First-principles data

formula; symmetry; system; functional; remark; result; observed
Rh48 W15 Y1; Fmm2; -; PBEsol; -; magnetization M 0.0 Bohr magnetons per atom; -
BSb (boron antimonide); F-43m; face: (1 1 0); a search for surface states (r2SCAN); -; "calculated total in-gap energy width of surface states 0.63 eV; calculated band gap narrowing due to occupied surface states 0.00 eV; calculated intrusion of empty surface bands into the bulk gap 0.63 eV"; -
In5 P3 Te3; Cm; -; r2SCAN+rVV10; -; average volume per atom 30 Å^3/atom; -
As2 In1 Te1(310) surface; P4/mmm; -; r2SCAN+rVV10; perhaps lowered by a distortion; γ_surf 0.2 J m-2; -
monoclinic zirconium(IV) oxide; -; -; r2SCAN; -; K_0 190 GPa; bulk modulus = 159 GPa (powder, 298 K, synchrotron X-ray diffraction under hydrostatic pressure)
C2 Nb1 V3(101) surface; Imma; -; r2SCAN+rVV10; -; γ_surf 3.1 J m-2; -
Ge1 Sn1 Te2; Pm; Sb_Te defect; the study of a defect (r2SCAN+rVV10, against HSE06's band edges); -; "defect formation energy E_f (E_F at midgap, most favorable chemical potentials) 0.32 eV; ΔH_f of the defect at E_F = E_VBM + E_g/2 on its energetically preferred site, in its most favorable growth limit 0.32 eV"; -
K1 Mo1 N2(213) surface; I-42d; -; r2SCAN; -; γ_surf 0.7 J m-2; -
Li1 Mo2 O12 Y5; Cm; -; r2SCAN+U; -; E_f -3.3 eV per atom; -
2H-TaSe2; P63/mmc; -; r2SCAN+D4; -; "calculated density 8.29 g/cm³; ΔE vs. competing phases -72 meV per atom; density of states at the Fermi level 0.44 per eV per atom"; density = 8.66 g/cm³ (2H)
Ag1 Se3 Y4; Cmmm; -; r2SCAN+rVV10; -; magnetization M 0.0 Bohr magnetons per atom; -
Al1 Pt2 Zn1; Fm-3m; -; r2SCAN; -; magnetization M 0.0 Bohr magnetons per atom; -
3R-tantalum disulphide; R3m; -; optB86b-vdW; -; E_f -1.1 eV per atom; TaS2 (phase not stated): formation enthalpy = -84.6 kcal/mol (298 K)
Tm2S3 (dithulium trisulfide); P21/m; Ca_Tm defect; derived from HSE06, and from the study of a defect (r2SCAN, against HSE06's band edges, with one trapped carrier's self-interaction removed); 4f levels left out; energy separation between the dopant's acceptor level and the closer band edge 0.21 eV; -
wurtzite-derived Mg2SbN3; -; -; G0W0 with spin-orbit coupling; -; calculated bandgap 3.1 eV; -
P2 Sr1 Zn2; P-3m1; -; a search for surface states (r2SCAN); -; semilocal-DFT surface bandgap 1.09 eV; -